{"compound": "monoclinic AlCs2P3O10", "space_group": "No. 14", "method": "r²SCAN", "∂Eg/∂p [meV/GPa]": 175, "calculated V(dE_g/dV) [eV]": -4.97, "calculated logarithmic volume derivative of the minimum direct bandgap [eV]": -5.15, "bulk modulus under hydrostatic loading [GPa]": 28.4}
{"compound": "C12H13NO2", "space_group": "P21", "method": "r2SCAN+rVV10", "∂Eg/∂p [meV/GPa]": -214, "calculated V(dE_g/dV) [eV]": 2.08, "calculated logarithmic volume derivative of the minimum direct bandgap [eV]": 2.06, "bulk modulus under hydrostatic loading [GPa]": 9.7}
{"compound": "cryolite-type potassium hexafluoroyttrate", "space_group": "No. 14", "method": "r²SCAN", "∂Eg/∂p [meV/GPa]": 135, "calculated V(dE_g/dV) [eV]": -4.60, "calculated logarithmic volume derivative of the minimum direct bandgap [eV]": -5.18, "bulk modulus under hydrostatic loading [GPa]": 34.0}
{"compound": "tetragonal zinc aluminum selenide (ZnAl2Se4)", "space_group": "No. 111", "method": "r²SCAN", "∂Eg/∂p [meV/GPa]": 109, "calculated V(dE_g/dV) [eV]": -5.49, "calculated logarithmic volume derivative of the minimum direct bandgap [eV]": -5.57, "bulk modulus under hydrostatic loading [GPa]": 50.2, "experiment": "ZnAl2Se4 (defect chalcopyrite, I-4): bulk modulus 43.7 GPa (second-order Birch-Murnaghan fit, high-pressure X-ray diffraction)"}
{"compound": "beta-bismuth trioxide", "method": "r²SCAN", "∂Eg/∂p [meV/GPa]": -77.9, "calculated V(dE_g/dV) [eV]": 2.71, "calculated logarithmic volume derivative of the minimum direct bandgap [eV]": 2.71, "bulk modulus under hydrostatic loading [GPa]": 34.8, "experiment": "bulk modulus 38 GPa (powder, synchrotron X-ray diffraction in a diamond anvil cell)"}
{"compound": "PtBr2", "space_group": "R-3m", "method": "r2SCAN+rVV10", "∂Eg/∂p [meV/GPa]": -152, "calculated V(dE_g/dV) [eV]": 2.46, "calculated logarithmic volume derivative of the minimum direct bandgap [eV]": 2.46, "bulk modulus under hydrostatic loading [GPa]": 16.2}
{"compound": "orthorhombic GaGeBr", "space_group": "No. 63", "method": "r2SCAN+rVV10", "∂Eg/∂p [meV/GPa]": 45.0, "calculated V(dE_g/dV) [eV]": -1.04, "calculated logarithmic volume derivative of the minimum direct bandgap [eV]": -1.04, "bulk modulus under hydrostatic loading [GPa]": 23.0}
{"compound": "hexagonal Fe2Cs3F9", "space_group": "No. 194", "method": "r2SCAN+U", "∂Eg/∂p [meV/GPa]": -11.3, "calculated V(dE_g/dV) [eV]": 0.27, "calculated logarithmic volume derivative of the minimum direct bandgap [eV]": 0.27, "logarithmic volume derivative of the magnetic moment": 0.00, "bulk modulus under hydrostatic loading [GPa]": 24.0}
{"compound": "monoclinic SnAg2K2Se4", "space_group": "No. 13", "method": "r2SCAN+rVV10", "∂Eg/∂p [meV/GPa]": 4.7, "calculated V(dE_g/dV) [eV]": -0.13, "calculated logarithmic volume derivative of the minimum direct bandgap [eV]": 0.18, "bulk modulus under hydrostatic loading [GPa]": 28.1}
{"compound": "triclinic V2Te2O7F2", "space_group": "No. 2", "method": "r2SCAN+U+rVV10", "∂Eg/∂p [meV/GPa]": -50.7, "calculated V(dE_g/dV) [eV]": 2.20, "calculated logarithmic volume derivative of the minimum direct bandgap [eV]": 2.04, "logarithmic volume derivative of the magnetic moment": 0.20, "bulk modulus under hydrostatic loading [GPa]": 43.4}
{"compound": "monoclinic calcium strontium orthosilicate (SrCaSiO4)", "space_group": "No. 11", "method": "r²SCAN", "∂Eg/∂p [meV/GPa]": 94.7, "calculated V(dE_g/dV) [eV]": -6.70, "calculated logarithmic volume derivative of the minimum direct bandgap [eV]": -6.70, "bulk modulus under hydrostatic loading [GPa]": 70.7}
{"compound": "trigonal Mo2NaRb3O8", "space_group": "No. 164", "method": "r²SCAN", "∂Eg/∂p [meV/GPa]": -5.1, "calculated V(dE_g/dV) [eV]": 0.15, "calculated logarithmic volume derivative of the minimum direct bandgap [eV]": 0.15, "bulk modulus under hydrostatic loading [GPa]": 29.1}
{"compound": "tetragonal GaCo2Ta2Sb", "space_group": "No. 122", "method": "r²SCAN", "∂Eg/∂p [meV/GPa]": 4.2, "calculated V(dE_g/dV) [eV]": -0.78, "calculated logarithmic volume derivative of the minimum direct bandgap [eV]": -0.78, "bulk modulus under hydrostatic loading [GPa]": 188}
{"compound": "rhombohedral gallium(II) sulfide (GaS)", "space_group": "No. 160", "method": "r2SCAN+rVV10", "∂Eg/∂p [meV/GPa]": -170, "calculated V(dE_g/dV) [eV]": 4.87, "calculated logarithmic volume derivative of the minimum direct bandgap [eV]": 1.09, "bulk modulus under hydrostatic loading [GPa]": 28.6, "experiment": "GaS (P63/mmc): bulk modulus 37 GPa"}
{"compound": "monoclinic TiCaSi2O7", "space_group": "No. 5", "method": "r²SCAN", "∂Eg/∂p [meV/GPa]": 33.9, "calculated V(dE_g/dV) [eV]": -5.25, "calculated logarithmic volume derivative of the minimum direct bandgap [eV]": -5.25, "bulk modulus under hydrostatic loading [GPa]": 155}
{"compound": "half-Heusler NiYSb", "method": "r²SCAN", "∂Eg/∂p [meV/GPa]": 5.4, "calculated V(dE_g/dV) [eV]": -0.53, "calculated logarithmic volume derivative of the minimum direct bandgap [eV]": -1.87, "bulk modulus under hydrostatic loading [GPa]": 97.9}
{"compound": "monoclinic MnCuP2S6", "space_group": "No. 5", "method": "r2SCAN+rVV10", "∂Eg/∂p [meV/GPa]": -46.0, "calculated V(dE_g/dV) [eV]": 1.20, "calculated logarithmic volume derivative of the minimum direct bandgap [eV]": 1.63, "logarithmic volume derivative of the magnetic moment": 0.26, "bulk modulus under hydrostatic loading [GPa]": 26.2}
{"compound": "olivine-type MgLiAsO4", "method": "r²SCAN", "∂Eg/∂p [meV/GPa]": 30.6, "calculated V(dE_g/dV) [eV]": -2.69, "calculated logarithmic volume derivative of the minimum direct bandgap [eV]": -2.69, "bulk modulus under hydrostatic loading [GPa]": 87.8}
{"compound": "monoclinic ZnCu2SiSeS3", "space_group": "No. 8", "method": "r²SCAN", "∂Eg/∂p [meV/GPa]": 58.5, "calculated V(dE_g/dV) [eV]": -4.90, "calculated logarithmic volume derivative of the minimum direct bandgap [eV]": -4.90, "bulk modulus under hydrostatic loading [GPa]": 83.7}
{"compound": "trigonal TiRh2Sr4O9", "space_group": "No. 150", "method": "r²SCAN", "∂Eg/∂p [meV/GPa]": 13.5, "calculated V(dE_g/dV) [eV]": -1.56, "bulk modulus under hydrostatic loading [GPa]": 115}
{"compound": "teschemacherite (NH4HCO3)", "method": "r2SCAN+rVV10", "∂Eg/∂p [meV/GPa]": 218, "calculated V(dE_g/dV) [eV]": -4.79, "calculated logarithmic volume derivative of the minimum direct bandgap [eV]": -4.84, "bulk modulus under hydrostatic loading [GPa]": 21.9}
{"compound": "Ba2LaAsO6", "space_group": "Fm-3m", "method": "r²SCAN", "∂Eg/∂p [meV/GPa]": 71.5, "calculated V(dE_g/dV) [eV]": -10.0, "calculated logarithmic volume derivative of the minimum direct bandgap [eV]": -10.1, "bulk modulus under hydrostatic loading [GPa]": 140}
{"compound": "orthorhombic yttrium orthovanadate (YVO4)", "space_group": "No. 63", "method": "r²SCAN", "∂Eg/∂p [meV/GPa]": -0.8, "calculated V(dE_g/dV) [eV]": 0.05, "calculated logarithmic volume derivative of the minimum direct bandgap [eV]": -0.29, "bulk modulus under hydrostatic loading [GPa]": 63.4, "experiment": "YVO4 (I41/amd): pressure slope of the gap 18.7 meV/GPa (by optical absorption, on a single crystal), bulk modulus 130 GPa (powder, high-pressure X-ray diffraction in nitrogen)"}
{"compound": "monoclinic Tl4O3", "space_group": "No. 11", "method": "r2SCAN+rVV10", "∂Eg/∂p [meV/GPa]": -129, "calculated V(dE_g/dV) [eV]": 4.03, "calculated logarithmic volume derivative of the minimum direct bandgap [eV]": 3.25, "bulk modulus under hydrostatic loading [GPa]": 31.2}
{"compound": "monoclinic ZrCu2Te2S", "space_group": "No. 12", "method": "r²SCAN", "∂Eg/∂p [meV/GPa]": -56.9, "calculated V(dE_g/dV) [eV]": 2.55, "calculated logarithmic volume derivative of the minimum direct bandgap [eV]": 1.74, "bulk modulus under hydrostatic loading [GPa]": 44.8}
{"compound": "BaMg2Sn2O7", "space_group": "I4/mmm", "method": "r²SCAN", "∂Eg/∂p [meV/GPa]": 64.8, "calculated V(dE_g/dV) [eV]": -9.99, "calculated logarithmic volume derivative of the minimum direct bandgap [eV]": -10.2, "bulk modulus under hydrostatic loading [GPa]": 154}
{"compound": "ilmenite-type zinc metagermanate", "method": "r²SCAN", "∂Eg/∂p [meV/GPa]": 41.9, "calculated V(dE_g/dV) [eV]": -8.00, "calculated logarithmic volume derivative of the minimum direct bandgap [eV]": -8.10, "bulk modulus under hydrostatic loading [GPa]": 191}
{"compound": "monoclinic TaCuO3", "space_group": "No. 12", "method": "r²SCAN", "∂Eg/∂p [meV/GPa]": 20.9, "calculated V(dE_g/dV) [eV]": -0.92, "calculated logarithmic volume derivative of the minimum direct bandgap [eV]": -0.70, "bulk modulus under hydrostatic loading [GPa]": 43.9}
{"compound": "monoclinic AuAsP2O8", "space_group": "No. 12", "method": "r²SCAN", "∂Eg/∂p [meV/GPa]": -82.7, "calculated V(dE_g/dV) [eV]": 2.27, "calculated logarithmic volume derivative of the minimum direct bandgap [eV]": 0.60, "bulk modulus under hydrostatic loading [GPa]": 27.4}
{"compound": "cesium silver indium chloride double perovskite", "space_group": "No. 225", "method": "r2SCAN+rVV10", "∂Eg/∂p [meV/GPa]": -36.5, "calculated V(dE_g/dV) [eV]": 1.25, "calculated logarithmic volume derivative of the minimum direct bandgap [eV]": 1.25, "bulk modulus under hydrostatic loading [GPa]": 34.2}
{"compound": "CaCu2S2", "space_group": "P-3m1", "method": "r²SCAN", "∂Eg/∂p [meV/GPa]": 51.9, "calculated V(dE_g/dV) [eV]": -4.34, "calculated logarithmic volume derivative of the minimum direct bandgap [eV]": -4.34, "bulk modulus under hydrostatic loading [GPa]": 83.6}
{"compound": "monoclinic WSrBa2O6", "space_group": "No. 14", "method": "r²SCAN", "∂Eg/∂p [meV/GPa]": 4.5, "calculated V(dE_g/dV) [eV]": -0.51, "calculated logarithmic volume derivative of the minimum direct bandgap [eV]": -1.84, "bulk modulus under hydrostatic loading [GPa]": 113}